First-principles data

NaTbO$_2$ (space group No. 141) (+0.5% equibiaxial strain in (001)) was studied in r2SCAN (remark: without LO-TO splitting), where its highest Γ-point phonon frequency equals 414 cm-1.

Ba$_3$Y (space group No. 65) was studied in PBEsol, where its frequency of the lowest Γ-point optical mode (negative values denote imaginary frequencies) equals 18.68 cm-1.

Within r2SCAN, CdHg$_2$SeTe$_2$ (space group No. 119) is found to have a frequency of the lowest Γ-point optical mode (negative values denote imaginary frequencies) of 21.00 cm-1.

Within PBEsol, SrAgCuZn (space group No. 160) is found to have an elastic stiffness c13 of 24.77 GPa, an elastic stiffness c33 of 68.90 GPa, an elastic stiffness c44 of 15.27 GPa, a Drude plasma energy ħω_p averaged over directions of 6.050 eV, a ħω_p,ab of 6.910 eV and a direction-averaged ρλ of 11.74 10⁻¹⁶ Ω m².

Within DD-PBE0+SOC, SnBr2 (space group C2/m) is found to have a computed lowest direct band-gap energy E$_{dir}$ of 2.895 eV. In experiments on SnBr2 (Pnma), the band gap is 3.4 eV (powder, 300 K, diffuse reflectance).

Within PBEsol, TaMoAs$_2$ (space group No. 44) (remark: without LO-TO splitting) is found to have a highest Γ-point phonon frequency of 288 cm-1.

Within MACE-MPA-0 (machine-learned potential), In$_2$S (space group No. 164) is found to have an average volume per atom of 26.5 Å³/atom.

Within r2SCAN, KNa2H3F6 (space group C2/m) is found to have an average volume per atom of 13.1 Å³/atom.

infinite-layer LaNiO$_2$ ((100)-plane biaxial strain: -3%, cell clamped out of plane) was studied in r2SCAN (remark: doubtful), where its frequency of the lowest Γ-point optical mode (negative values denote imaginary frequencies) equals 117.7 cm-1.

MgZrSb (space group No. 129) was studied in rSCAN, where its formation energy from the elements equals -0.64 eV atom⁻¹.

ScRhTe (space group No. 216) was studied in HSE12, where its computed energy band gap equals 1.20 eV.

Within PBEsol, Y2CuAl (space group Fm-3m) is found to have a frequency of the lowest Γ-point optical mode (negative values denote imaginary frequencies) of 59.87 cm-1.

Within r2SCAN, Zr$_4$Cu (space group No. 139) (lattice parameters set to Zr$_4$Ag values) is found to have a mean nearest-neighbour distance of 3.023 Å and an average nearest-neighbor distance at the 12-coordinate Cu site of 3.002 Å.

TiPtS2Se2 (space group P-3m1) was studied in rVV10, where its bulk modulus B$_0$ equals 45 GPa.

NaCuHgSnSe$_4$ (space group No. 82) was studied in vdW-DF-C09, where its average volume per atom equals 27.7 Å³/atom.

Mo$_2$NbIr (space group No. 131) was studied in PBEsol, where its frequency of the lowest Γ-point optical mode (negative values denote imaginary frequencies) equals 67.06 cm-1.